Simulation summary

CsKMgSe2 (space group P-4m2), at 4.5 GPa
functional: SevenNet-0+D3(BJ) (machine-learned potential)
mean atomic volume: 30.2 A^3/atom

Mn3Co3GaSi (space group P4mm)
functional: SevenNet-l3i5 (machine-learned potential)
remark: doubtful: it relaxed to a cell whose proportions differ from the given one's by over 8%; without LO-TO splitting
ω_max(Γ): 424 1/cm

TlAlSb2 (space group P-4m2)
functional: DFT-HSE06
calculated band gap: 0.16 eV

lead telluride (space group P63/mmc), (0001) biaxial strain, ε = -4.5%
functional: CHGNet 0.3.0 (machine-learned potential)
remark: without LO-TO splitting
ω_max(Γ): 79 1/cm
measured: unstrained PbTe (rocksalt, Fm-3m): highest zone-centre phonon = 31.46 cm⁻¹ (296 K, inelastic neutron scattering)

Au2SrSnO4 (space group P-3m1)
functional: WC
enthalpy of formation: -1.10 eV atom⁻¹

germanium telluride, sheet
functional: WC
remark: without LO-TO splitting
ω_max(Γ): 198 1/cm

EuCu8Si4 (space group I4/m)
functional: PBE+U
highest spin moment of any atom: 6.730 μ_B

Al6P3AsSb2 (space group Pm)
functional: revPBE
hole effective mass (harmonic mean over directions): 0.283 m_0

Hf3TiVN5 (space group Imm2)
functional: PET-MAD-S 1.6 (machine-learned potential)
enthalpy of formation: -1.77 eV atom⁻¹

HfPtS2Se2 (space group Pm)
functional: PBE+D3(BJ)
remark: without LO-TO splitting
ω_max(Γ): 327 1/cm

V3Mn3O8 (space group R-3m)
functional: PBE+U
highest spin moment of any atom: 4.570 μ_B

RuMo (space group P-6m2)
functional: DFT-r2SCAN
electronic DOS in a window of about ±0.2 eV centered on the Fermi energy: 0.844 states/eV per atom
mean carrier speed at the Fermi energy: 5.291 10⁵ m/s

NbPtS2Se2 (space group P2/m)
functional: DFT (LDA)
enthalpy of formation: -0.59 eV atom⁻¹

TlGaSeTe (space group P63mc)
functional: r2SCAN+D3(BJ)
remark: doubtful
electronic DOS in a window of about ±0.2 eV centered on the Fermi energy: 0.049 states/eV per atom

zinc-blende CdSe (space group F-43m), -0.75% biaxial strain in the (111) plane
functional: GW (G0W0@PBE)
calculated band gap: 1.26 eV
measured: unstrained CdSe (sphalerite, F-43m): band gap = 1.7 eV (300 K, direct)

TiSiC2 (space group P63mc)
functional: DFT-HSE06
calculated band gap: 1.88 eV

cobalt aluminide (space group P2/m)
functional: DFT-PBEsol
electronic DOS in a window of about ±0.2 eV centered on the Fermi energy: 0.686 states/eV per atom
spin polarization around the Fermi energy: -17.99 %
highest spin moment of any atom: 0.796 μ_B

ScVW (space group Imma)
functional: DFT-PBE
remark: doubtful
net spin moment: 0.29 μB per atom

HfZr5N6 (space group C2/m), (100) biaxial strain, ε = +2%
functional: PET-OMAD-S (machine-learned potential)
mean atomic volume: 12.0 A^3/atom

L10 NiFe (space group P4/mmm), +1.5% [001] uniaxial strain
functional: DFT-r2SCAN
net spin moment: 1.76 μB per atom
measured: unstrained Fe0.5Ni0.5 (alloy, Fm-3m): saturation moment per atom = 1.56 μB (single crystal, 300 K, disordered, volume magnetization)

Al3As2Sb (space group Cm)
functional: DFT (LDA)
calculated band gap: 1.01 eV

CaInAs (space group P-62m), lattice fixed to that of CaAgAs
functional: PET-OMAD-S (machine-learned potential)
wavenumber of the lowest-lying optical phonon at the Brillouin zone centre (negative if imaginary): -57.55 1/cm

HgMg3S4 (space group Pm), at a pressure of 4.5 GPa
functional: PET-MAD-S 1.6 (machine-learned potential)
mean atomic volume: 22.0 A^3/atom

Sr2ZnN2 (space group I4/mmm)
functional: DFT-PBEsol
remark: doubtful
total (electronic + ionic) dielectric constant: 17.4